Task: estimate the PET-OMat-S (machine-learned potential) result for VAl12 (Im-3).
Answer: bulk modulus K 79 GPa

Task: estimate the DFT (LDA) result for VAu3 (Pm-3m) (fixed VPt3 cell).
Answer: bulk modulus K 339 GPa

Task: estimate the r²SCAN+D3(BJ) result for PtNb2S6 (C2/m) (pressurized to 1.5 GPa).
Answer: calculated energy gap 0.0 eV

Task: estimate the rVV10 result for C2N4O4S3 (C2/c) (pressurized to 1.5 GPa).
Answer: mean atomic volume 14 Å^3/atom
As measured, C2N4O4S3 (C2/c) at ambient pressure has a volume of 15.61 Å³/atom (293 K, diffraction).

Q: What does HSE12s give for L12 CrPt3?
A: The magnetization M is 0.8 μ_B/atom.
In the lab, CrPt3 (Pm-3m) shows a saturation moment per atom of 0.63 μB (spontaneous magnetization).

Task: estimate the DFT-HSE06 result for a sheet of ScSbSe3 (+1.6% biaxial strain in its plane).
Answer: calculated smallest valence-to-conduction band gap at the same k-point 1.811 eV

Q: What does r²SCAN+D3(BJ) give for ordered Mg2SI1.5Br0.5 (Cm)?
A: The mean distance between the sulfur site and the 6 closest atoms is 2.671 Å.

Task: estimate the DFT-r2SCAN result for CsKCdPb (Ama2) (remark: without LO-TO splitting).
Answer: highest-frequency Γ mode without LO–TO splitting 162 cm^-1

Q: What does DFT-r2SCAN give for K2Cu (P6/mmm)?
A: The lattice parameter along the a axis is 5.747 Å, the lattice parameter c is 3.767 Å, the mass density is 2.184 g/cm³ and the average nearest-neighbor distance is 3.468 Å.

Task: estimate the DFT-r2SCAN result for KBeP (P63/mmc).
Answer: mass density 2.106 g/cm³, average nearest-neighbor distance 2.559 Å, lattice parameter along the a axis 3.739 Å, lattice parameter c 10.30 Å and mean distance between the potassium site and the 12 closest atoms 3.361 Å

Q: What does DFT-PBEsol give for RuFe2ZnC (P4/mmm) (+3.6% strain applied along the [001] axis)?
A: The magnetization M is 0.8 μ_B/atom.

Q: What does DFT-HSE06 give for ordered Sc0.2In0.6Al0.2N (Imm2)?
A: The calculated energy gap is 1.5 eV.

Q: What does DFT-PBEsol give for Hg3S2Se (P63mc) (+2% isotropic strain within the (0001) plane)?
A: The energy difference ΔE with respect to the unstrained lattice is 5.800 meV per atom and the average in-plane normal stress (+ tensile, − compressive) is 1.762 GPa.

Q: What does DFT-r2SCAN give for Rb2ScSbSe4 (P2/m)?
A: The mean atomic volume is 29 Å^3/atom.

Q: What does vdW-DF2 give for Zn3N2 (R-3c)?
A: The electronic density of states near the Fermi level (within about 0.2 eV) is 0.050 states/eV per atom.

Q: What does PET-MAD-S 1.6 (machine-learned potential) give for Rb2Hg3Ti2S8 (P-1)?
A: The ΔE_f is -1.0 eV atom⁻¹.

Q: What does DFT-PBEsol give for Ni5AgP (P4/mmm)?
A: The electronic density of states near the Fermi level (within about 0.2 eV) is 0.926 states/eV per atom.

Q: What does DFT-HSE06 give for LaIrSbO6 (P-31c)?
A: The magnetization M is 0.1 μ_B/atom.

Task: estimate the WC result for Ti2Cu3 (I4/mmm).
Answer: electronic density of states near the Fermi level (within about 0.2 eV) 0.921 states/eV per atom, spin polarisation of the electronic states near the Fermi level -1.80 % and maximum local spin moment 0.242 μB

Task: estimate the DFT-PBEsol result for BiSbOSe2 (Cmc21).
Answer: ΔE_f -0.6 eV atom⁻¹

Task: estimate the DFT-HSE06 result for KB2SbO6 (R-3).
Answer: calculated smallest valence-to-conduction band gap at the same k-point 6.045 eV, polycrystalline shear modulus in the Voigt-Reuss-Hill approximation 38.57 GPa, aggregate Young's modulus Y (VRH) 96.02 GPa, elastic constant C11 200.7 GPa, elastic constant C12 32.93 GPa and elastic constant C13 34.10 GPa

Q: What does DFT-PBEsol give for Pb2CrReO6 (Fm-3m) (remark: doubtful)?
A: The mean atomic volume is 12 Å^3/atom.

Task: estimate the evGW0@r²SCAN result for C14H12N2Se4 (P-1) (at 2 GPa).
Answer: calculated energy gap 1.7 eV

Q: What does SevenNet-0 (machine-learned potential) give for TaRuCoPt (Pmmm)?
A: The polycrystalline shear modulus in the Voigt-Reuss-Hill approximation is 69.10 GPa, the aggregate Young's modulus Y (VRH) is 189.9 GPa, the ν_VRH is 0.374, the aggregate compressional wave velocity V_P is 4.718 km/s, the isotropic aggregate V_S is 2.114 km/s and the θ_D from the mean sound velocity is 291.9 K.

Task: estimate the DFT-HSE06 result for La2MnZnAs2O2 (P-4m2).
Answer: calculated energy gap 1.9 eV

Q: What does DFT-HSE06 give for PbCa3O4 (Pm-3m)?
A: The ΔE_f is -2.4 eV atom⁻¹.

Task: estimate the TM result for TaReTe4 (Pmmn) (remark: doubtful).
Answer: reciprocal of the direction-averaged inverse hole effective mass 0.995 m_0

Task: estimate the DFT-r2SCAN result for Na2MgSnS4 (I-42m).
Answer: calculated energy gap 2.8 eV

Q: What does vdW-DF give for scheelite-type YVO4 (pressurized to 1.5 GPa)?
A: The calculated smallest valence-to-conduction band gap at the same k-point is 2.933 eV.
As measured, YVO4 (I41/amd) at ambient pressure has a band gap of 3.8 eV.

Task: estimate the DFT-r2SCAN result for NiPtBi3 (P21/m) (pressurized to 4 GPa).
Answer: lattice parameter along the a axis 7.525 Å, lattice constant b 3.962 Å, lattice parameter c 7.545 Å, mass density 13.10 g/cm³, average nearest-neighbor distance 2.700 Å and minimum first-shell distance around Pt 2.777 Å

Q: What does r²SCAN+SOC give for Pd4Ag3Al (I4/mmm)?
A: The ΔE_f is -0.3 eV atom⁻¹.

Q: What does PET-OMat-S+D3(BJ) (machine-learned potential) give for SrAsH (R3m) (-0.75% isotropic strain within the (0001) plane)?
A: The energy difference ΔE with respect to the unstrained lattice is 0.468 meV per atom and the average in-plane normal stress (+ tensile, − compressive) is -0.497 GPa.